crystal, symmetry, system, method, result, experiment
monoclinic Ga₂Ta₆Ge₉As, "C2, No. 5", -, r²SCAN, energy of formation -0.22 eV per atom, -
tetragonal Ga₃CuP₂S₂, "P4̄m2, No. 115", -, r²SCAN, density 4.26 g/cm³; energy above competing phases 15 meV/atom; cohesive energy 3.74 eV/atom, -
cubic Al₈InNa₆Rb₁₇F₄₈, "Fm3̄m, No. 225", -, r²SCAN, bulk modulus 47 GPa, -
triclinic BiK₂S₂, "P1̄, No. 2", -, r²SCAN+rVV10, volume 32.3 Å³ per atom, -
orthorhombic Ta₂LaNaO₇(010), "Imma, No. 74", -, r²SCAN, surface energy 1.20 J/m², -
monoclinic TcGa₁₅ON₁₅, "Cm, No. 8", -, r²SCAN, net moment 0.00 μB per atom, -
trigonal AlWGe, "P3₂12, No. 153", slab: large, RPBE, adsorption energy of H by RPBE -0.39 eV, -
normal spinel TiMg₂O₄, "Fd3̄m, No. 227", -, r²SCAN, energy of formation -3.16 eV per atom, formation enthalpy = -2164 kJ/mol (298 K)
Rb2CeO3, C2/m, -, r²SCAN, net moment 0.00 μB per atom, -
orthorhombic VO₂, "Pbca, No. 61", -, r²SCAN, volume 10.3 Å³ per atom, VO2 (P21/c): volume = 9.84 Å³/atom (diffraction)
monoclinic AlTiAg₂(001), "P2/m, No. 10", slab: large, r²SCAN, adsorption energy of O by r2SCAN 1.65 eV, -
Li8Sr8Mg2Ga8Al13SiN31, P1, "neutral Ga vacancy, Ga-rich", r²SCAN, defect formation energy 1.35 eV, -
orthorhombic Al₃ScO₆, "Pna2₁, No. 33", -, PBE0, net moment 0.00 μB per atom, -
tetragonal LaLi₂Si₂C, "I4/mmm, No. 139", face: (0 0 1), "PBEsol, with faces that a learned potential relaxed and DFT didn't", "formation energy of a 5 nm particle, from slabs that a learned potential relaxed and DFT didn't -0.145 eV per atom", -
hexagonal Ti₃O, "P6₃22, No. 182", -, r²SCAN, net moment 0.00 μB per atom, -
hexagonal Ta₂MgB₆, "P6/mmm, No. 191", -, r²SCAN, density 8.97 g/cm³; energy above competing phases 88 meV/atom; cohesive energy 6.66 eV/atom; states at Fermi level 0.25 per eV per atom, -